Calculated properties

DFT (PBEsol) run on copper dialuminide (CuAl₂) [I4/mmm, tetragonal] finished: elastic constant C13 = 64.10 GPa, elastic constant C33 = 173.2 GPa, elastic constant C44 = 3.55 GPa, Poisson's ratio (Hill average) = 0.408; vs expt.: CuAl2 (I4/mcm): Poisson's ratio = 0.34
r2SCAN meta-GGA run on scandium oxide (Sc₂O₃) [Pna2₁, orthorhombic] finished: formation energy = -3.78 eV per atom; vs expt.: Sc2O3 (Ia-3): formation enthalpy = -1906.7 kJ/mol (298 K)
DFT (PBEsol) run on CsRbCl₂ [P3̄m1, trigonal] finished: shear modulus (Hill average) = 6.89 GPa, Young's modulus (Hill average) = 17.98 GPa, elastic constant C11 = 20.78 GPa, elastic constant C12 = 11.97 GPa, elastic constant C13 = 10.78 GPa
rev-vdW-DF2 run on HfTiNb2N4 [P2/m], +1% uniaxial strain along [001] finished: volume = 10.7 Å³ per atom
DFT (PBEsol) run on Ti₃CN₂ [P2₁/m, monoclinic] finished: density of states within about 0.4 eV of the Fermi level = 0.362 states/eV per atom
GFN1-xTB (tight binding) run on SiGe [Pm] finished: volume = 23.1 Å³ per atom
DFT (PBEsol) run on B4NPSb2 [R3m], at 1 GPa finished: lattice constant a = 3.364 Å, lattice constant c = 32.62 Å, density = 5.169 g/cm³, mean distance to the nearest neighbour = 1.919 Å, mean distance from the B site to its first shell of neighbours = 2.044 Å
AM05 run on ZrV₅CN₅ [P3m1, trigonal], +2% biaxial strain in the (0001) plane, other dimensions held finished: theoretical band gap = 0.00 eV
DFT (PBE) run on W3MoO12 [R-3], +1% biaxial strain in the (11-20) plane (remark: doubtful) finished: electron effective mass = 0.23 electron masses
DFT (PBE) run on TiNbO₄ [P2₁, monoclinic] finished: density = 5.402 g/cm³, mean distance to the nearest neighbour = 2.009 Å, lattice constant a = 4.979 Å, lattice constant b = 4.979 Å, lattice constant c = 5.186 Å, β of the conventional cell = 101.7 °
DFT-LDA run on ReNbMo2S8 [P-6m2] finished: density of states within about 0.4 eV of the Fermi level = 0.411 states/eV per atom, largest spin moment on one atom = 0.003 μB
rSCAN run on W₂Se₃Te, 2D sheet (remark: doubtful) finished: ionization energy = 5.43 eV
PBEsol+D3(BJ) run on In₃P₂As [Cc, monoclinic], +1% uniaxial strain along [001] finished: theoretical smallest direct gap = 0.209 eV
DFT (PBEsol) run on TiBi [P6₃/mmc, hexagonal] finished: theoretical band gap = 0.00 eV
optB86b-vdW run on Pd3Fe [R-3m], on the lattice of Ni3Fe finished: density of states within about 0.2 eV of the Fermi level = 1.037 states/eV per atom, mean Fermi velocity = 4.120 10⁵ m/s, spin polarisation near the Fermi level = 17.83 %, largest spin moment on one atom = 2.258 μB; vs expt.: unstrained Pd3Fe (Cu3Au type, Pm-3m): ordered moment = 2.7 μB (for Fe)
r2SCAN meta-GGA run on Sn3As4 [P63/m] finished: density of states within about 0.4 eV of the Fermi level = 0.276 states/eV per atom
HSE06@PBE run on Bi₄SSe₅, 2D sheet finished: theoretical smallest direct gap = 1.734 eV
DFT (PBEsol) run on WMoS₄, 2D sheet, on the lattice of WMoSe4 finished: ionization energy = 5.62 eV
DFT (PBE) run on Hf2Zr3N5 [R-3m] finished: volume = 12.0 Å³ per atom
MACE-MPA-0 (machine-learned potential) run on cubic titanium trialuminide finished: elastic Debye temperature = 582.3 K; vs expt.: TiAl3 (I4/mmm): Debye temperature = 681 K (single crystal, 295 K, from elastic constants, ultrasonic velocities)
MACE-MPA-0 (machine-learned potential) run on Y₃In₂N₅ [R3̄m, rhombohedral] finished: bulk modulus = 146 GPa
DFT-LDA run on ScInN₂ [Pna2₁, orthorhombic] (remark: doubtful) finished: hole mass (harmonic mean over directions) = 2.586 m_e
MACE-MPA-0 (machine-learned potential) run on Ge₂ZrSnO₆ [R3m, rhombohedral], -1% biaxial strain in the (10-10) plane finished: energy relative to the unstrained cell = 1.310 meV/atom, mean in-plane stress, positive in tension = -1.456 GPa
r2SCAN+rVV10 run on NbW₂S₆, 2D sheet, -1% biaxial strain in its plane finished: density of states within about 0.2 eV of the Fermi level = 0.370 states/eV per atom